Simulation summary

| Compound | Symmetry | System | Functional | Remark | Result | observed |
|---|---|---|---|---|---|---|
| SrRuIrAs2 | I-4m2 | - | OFR2 | - | volume 19.8 Å³/atom | - |
| MnOsAl | P4/nmm | +2% uniaxial strain along [100] | LDA (VWN) | - | density of states within about 0.2 eV of the Fermi level 0.919 states/eV per atom | - |
| MoV | Pm-3m, No. 221 | - | RPA@r2SCAN | - | formation energy -0.09 eV/atom | - |
| AgBO2 | I-42d | - | PET-MAD-S 1.6 (machine-learned potential) | - | lowest optical phonon at the zone centre (negative if imaginary) 106.6 cm⁻¹; mean lattice thermal conductivity at 300 K 7.322 W/(m K); lattice thermal conductivity across the c axis at 300 K 7.551 W/(m K); lattice thermal conductivity along the c axis at 300 K 6.865 W/(m K); mean lattice thermal conductivity at 300 K with a single isotope of each element 7.417 W/(m K) | - |
| Ti2VMoN2 | Imm2, No. 44 | - | MACE-MPA-0 (machine-learned potential) | - | lowest optical phonon at the zone centre (negative if imaginary) 133.4 cm⁻¹ | - |
| Cd2BN2Cl | C2/c | - | LDA | - | electron effective mass 0.42 m_e | - |
| Sr2In2PAs | P-6m2 | - | PET-OMat-S (machine-learned potential) | without LO-TO splitting | highest zone-center phonon 186 cm-1 | - |
| HfPdAgCd | F-43m, No. 216 | - | r2SCAN | - | density 11.69 g/cm³; mean distance to the nearest neighbour 2.857 Å; lattice constant a 6.597 Å; mean distance from the Cd site to its 8 nearest neighbours 2.857 Å | - |
| Cu3Al3SeS5 | P31m, No. 157 | - | B3LYP | - | calculated band gap 1.09 eV | - |
| B2AsP | R3m, No. 160 | 4/4 superlattice | PBEsol | - | volume 12.5 Å³/atom | - |
| CsYLuF7 | Amm2 | - | r2SCAN+D3(BJ) | - | lowest optical phonon at the zone centre (negative if imaginary) 52.16 cm⁻¹; mean electronic relative permittivity 2.231; long-wavelength refractive index (mean over directions) 1.494 | - |
| pyrochlore La2Hf2O7 | Fd-3m | - | r2SCAN+D3(BJ) | - | static dielectric constant 25.7 | La2Hf2O7 (pyrochlore, Fd-3m): static permittivity = 22 (298 K, approximate, 25 nm epitaxial film on Si(001), high frequency, C-V accumulation capacitance) |
| MoB3 (molybdenum triboride) | R-3m, No. 166 | +1.6% biaxial strain parallel to (0001) | HSE06 | - | lowest optical phonon at the zone centre (negative if imaginary) 257.3 cm⁻¹ | - |
| MnCo2Ga3 | P4/mmm, No. 123 | -3.6% equibiaxial strain in (110), other strain components zero | HSE06 | - | calculated band gap 0.00 eV | - |
| AgAlSe2 | P3m1 | +1.5% uniaxial strain along [1-100] | r2SCAN | - | calculated smallest direct gap 1.577 eV | unstrained AgAlSe2 (I-42d): band gap = 2.7 eV (powder, diffuse reflectance) |
| BaSr2S3 | Immm | - | WC | doubtful: it includes the strain energy of another functional's geometry | formation energy -1.99 eV/atom | - |